DFT results

At the DFT (PBEsol) level, Si₈C₅Ge₃ (Pm) (under an applied pressure of 5 GPa) shows a theoretical band gap Eg of 0.00 eV.
According to WC, Pb₃S₂Se (P3̄m1) has a theoretical band gap Eg of 0.15 eV.
According to DFT-LDA, Bi6Te5Se (P3m1) (-3% biaxial strain in the (0001) plane) (remark: doubtful: the gap is so narrow that the bands may be crossed or inverted) has a theoretical band gap Eg of 0.13 eV.
According to PW91, a sheet of Sn3GeSSe7 has a theoretical band gap Eg of 0.51 eV.
At the revPBE level, Li₅Cl₄Br (Immm) (under an applied pressure of 10 GPa) shows a theoretical band gap Eg of 6.92 eV.
According to PBE0@PBE, Al6P5As (C222) has a theoretical band gap Eg of 2.78 eV.
Measurements on MgAl2S4 (Pnma) find a band gap of 4.14 eV (single crystal, 300 K, optical energy gap). At the HSE06@PBE level, spinel magnesium thioaluminate shows a theoretical band gap Eg of 3.47 eV.
In experiments on Sc2ZnSe4 (Fd-3m), the band gap is 1.35 eV (powder, diffuse reflectance). According to DFT-LDA, Sc₂ZnSe₄ (I4̄2m) has a theoretical band gap Eg of 2.03 eV.
According to DFT (PBEsol), Na₂Sb₂TeSe₃ (Pm) (under biaxial strain of -3% in the (001) plane, other dimensions fixed) has a theoretical band gap Eg of 0.72 eV.
At the HSEsol+SOC level, AlScN₂ (R3̄m) shows a theoretical band gap Eg of 1.87 eV.
Experimentally, unstrained CdSe (P63mc) has a band gap of 1.8 eV (295 K). According to GLLB-SC, cadmium selenide (P6₃mc) (in the unit cell of CdS) has a theoretical band gap Eg of 1.88 eV.
In experiments on unstrained InGaO3 (β-Ga2O3 type, C2/m), the band gap is 3.3 eV (approximate). At the DFT (PBEsol) level, InGaO3 (R3c) (-3% biaxial strain in the (0001) plane) shows a theoretical band gap Eg of 1.91 eV.
As measured, unstrained AlN (zinc blende, F-43m) has a band gap of 5.34 eV (indirect). According to DFT (PBEsol), AlN (F-43m) (+0.75% uniaxial strain along [111]) has a theoretical band gap Eg of 3.15 eV.
In experiments on unstrained CrVO4 (orthorhombic CrVO4-type (phase III), Cmcm), the band gap is 2.62 eV (powder, 300 K, optical absorption). At the SCAN level, orthorhombic CrVO4 (Cmcm) (-1.5% uniaxial strain along [001]) shows a theoretical band gap Eg of 1.58 eV.
According to DFT (PBEsol), Ag5InAsO6 (P312) (+0.5% biaxial strain in the (0001) plane) has a theoretical band gap Eg of 0.00 eV.
At the LDA (VWN) level, GaBP₂ (P6̄m2) shows a theoretical band gap Eg of 0.15 eV.
According to DFT (PBEsol), Ti2B (Fd-3m) has a theoretical band gap Eg of 0.00 eV.
According to RPBE+U, NaKH2S2 (Pccm) has a theoretical band gap Eg of 3.25 eV.
When LiNbO3 (R3c) is measured, the optical gap is 3.81 eV (powder, direct allowed Tauc fit, UV-Visible Tauc plot). According to DFT (PBEsol), ferroelectric lithium niobate (R3c) has a theoretical band gap Eg of 3.50 eV.
At the DFT (PBEsol) level, LaZn3Si2 (P6/mmm) (started as P63/m) shows a theoretical band gap Eg of 0.00 eV.
At the DFT (PBE) level, AlGaHf₂ (Cmmm) (biaxially strained by +1% in the (010) plane) shows a theoretical band gap Eg of 0.00 eV.
At the LAK level, ReMoS₂Se₂ (Cm) shows a theoretical band gap Eg of 0.00 eV.
According to GW (G₀W₀@PBE), BiLiO₂ (P4mm) (under biaxial strain of +4.5% in the (100) plane, other dimensions fixed) has a theoretical band gap Eg of 2.07 eV.
At the DFT (PBE) level, α-cristobalite-like carbon dioxide (+1% strain applied along the [001] axis) shows a theoretical band gap Eg of 6.53 eV.